First-principles data

With PET-MAD-S 1.6 (machine-learned potential), we obtain for GaAl3N4 in P3m1 a volume of 10.7 A^3/atom.
Calculations on body-centered tetragonal ZnO with rigid-ion Morse (force field) yield a minimum optical phonon frequency ω_min at the Γ point (imaginary modes negative) of 58.29 cm^-1.
With SevenNet-0 (machine-learned potential), we obtain for Nb2AgCu3 in P3m1 an elastic stiffness coefficient c44 of 35.28 GPa and a Poisson's ratio ν_H in the Hill approximation of 0.436.
With PBE+D3(BJ), we obtain for CdMgSSe in P3m1, no. 156 a directional harmonic mean hole mass ⟨1/m_h*⟩⁻¹ of 0.410 m0.
With GGA-PBEsol, we obtain for TaNO in C2/m (+0.8% biaxial strain in the (001) plane) a theoretical smallest direct gap of 2.372 eV. Measurements on unstrained TaNO (C2/m) find a smallest direct gap of 2.59 eV (powder, optical).
With MACE-MPA-0 (machine-learned potential), we obtain for Ba₂RuMnBi₄ in I-4m2, no. 119 (+0.5% isotropic strain within the (001) plane) a volume of 31.9 A^3/atom.
Calculations on Ti₃VC₄ in Pm-3m, no. 221 with GGA-PBEsol yield a volume of 9.6 A^3/atom.
Calculations on TiMo₂SnS₈ in C2/m, no. 12 (+1.6% isotropic strain within the (001) plane) with r²SCAN yield an electronic density of states near the Fermi level (within about 0.4 eV) of 0.490 states/eV per atom, a strain energy of 3.576 meV atom⁻¹ and a mean in-plane stress σ_∥ (positive = tensile) of 1.859 GPa.
With rev-vdW-DF2, we obtain for ordered Sn₀.₅Ge₀.₅S in P4/nmm, no. 129 (remark: doubtful: the gap is so narrow that the bands may be inverted) a directional harmonic mean hole mass ⟨1/m_h*⟩⁻¹ of 0.386 m0.
Calculations on PbSb2O6-type SrSb₂O₆ (-1.5% isotropic strain within the (0001) plane) with GGA-PBE yield a theoretical band gap E_g of 3.05 eV. Experimentally, unstrained SrSb2O6 (P-31m) has a band gap of 5.0 eV (powder, optical).
With GGA-PBE, we obtain for Hf2ZrSiO8 in Amm2 (on the lattice of Hf2ZrTiO8) an electron effective mass m* of 1.05 m0.
With PBE+D3(BJ), we obtain for In4SeS3 in P1 (+1.5% biaxial strain in the (001) plane, other dimensions held) a directional harmonic mean hole mass ⟨1/m_h*⟩⁻¹ of 0.323 m0, a strain energy of 2.604 meV atom⁻¹ and a mean in-plane stress σ_∥ (positive = tensile) of 1.176 GPa.
Calculations on TaWMo in Fmm2, no. 42 with LDA yield a maximum distance from W to its first-shell neighbors of 2.764 Å.
With GGA-PBEsol, we obtain for Pb₃STe₂ in I4/mmm, no. 139 (-1.2% axial strain in the [001] direction) a volume of 30.6 A^3/atom.
With LDA, we obtain for IrCoAl2 in P4/mmm an elastic stiffness coefficient c13 of 161.5 GPa, an elastic stiffness coefficient c33 of 372.4 GPa, an elastic stiffness coefficient c44 of 144.5 GPa, a Poisson's ratio ν_H in the Hill approximation of 0.267, a polycrystalline longitudinal sound velocity of 6.211 km/s and a polycrystalline transverse sound velocity of 3.501 km/s.
Calculations on Ga3AlP2As2 in Pm (-0.8% biaxial strain in the (001) plane) with GFN1-xTB (tight binding) yield a volume of 22.5 A^3/atom.
Calculations on W₂MoReS₈ in Pm, no. 6 with optB88-vdW (remark: doubtful: it includes the strain energy of another functional's geometry) yield an E_f of -0.79 eV atom⁻¹.
Calculations on Zn₂SnGeO₆ in R3, no. 146 (+1% axial strain in the [0001] direction) with LDA yield a directional harmonic mean hole mass ⟨1/m_h*⟩⁻¹ of 2.215 m0, a strain energy of 0.704 meV atom⁻¹ and a σ_uniaxial (tensile > 0) of 2.071 GPa.
Calculations on vacancy-ordered double perovskite K₂PtBr₆ (+1.5% isotropic strain within the (001) plane) with LDA yield a volume of 28.0 A^3/atom. In the lab, unstrained K2PtBr6 (Fm-3m) shows a volume of 30.80 Å³/atom (diffraction).
With MACE-MPA-0+D3(BJ) (machine-learned potential), we obtain for LuScAl₂O₆ in R3, no. 146 a compression modulus of 159 GPa.
With r²SCAN, we obtain for ordered Cs₀.₅Li₀.₅I in P-3m1, no. 164 an E_f of -1.62 eV atom⁻¹.
With r²SCANh, we obtain for Cd₂Zn₂Se₂TeS in P3m1, no. 156 (same cell size and shape as Hg₂Zn₂Se₂TeS) a theoretical band gap E_g of 0.83 eV.
Calculations on HfVAlC in P3m1 (P3m1 order with 50% unlike pairs) with vdW-DF-cx (remark: doubtful: it includes the strain energy of another functional's geometry) yield a relative energy taking the P-3m1 atomic ordering with 0% unlike-species pairs as zero of -2.951 meV atom⁻¹.
With SevenNet-0 (machine-learned potential), we obtain for Sc₃C₂I in P-3m1, no. 164 an E_f of -0.85 eV atom⁻¹.